{"formula": "ulexite (NaCaB₅O₆(OH)₆·5H₂O)", "xc": "r²SCAN", "a-axis lattice constant [Å]": 6.611, "unit cell dimension b [Å]": 8.747, "lattice constant c [Å]": 12.760, "lattice angle α [degrees]": 105.25, "beta [degrees]": 90.35, "interaxial angle gamma [degrees]": 108.92}
{"formula": "C15 YIr₂", "xc": "BLYP", "formation energy from the elements [eV/atom]": -0.92, "experiment": "formation enthalpy = -178 kJ/mol (give or take 0.029, by direct-synthesis calorimetry)"}
{"formula": "wulfenite (lead molybdate)", "sg": "I4₁/a, no. 88", "xc": "RPBE", "remark": "from a calculation that gave no moduli", "c11 [GPa]": 72.8, "c12 [GPa]": 55.0, "c13 [GPa]": 39.1, "c33 [GPa]": 66.7, "c44 [GPa]": 15.0, "c66 [GPa]": 21.2, "experiment": "C11 = 109 GPa (wulfenite, 298 K), C12 = 68.3 GPa (single crystal), C13 = 53 GPa (ultrasound velocities), C33 = 95.2 GPa (single crystal, 293 K), C44 = 26.7 GPa (experiment of Coquin 1971), C66 = 34.8 GPa (single crystal)"}
{"formula": "CsNO3", "sg": "P31", "xc": "MS2", "a-axis lattice constant [Å]": 10.958, "lattice constant c [Å]": 7.757, "experiment": "a = 10.902, c = 7.74 Å (diffraction)"}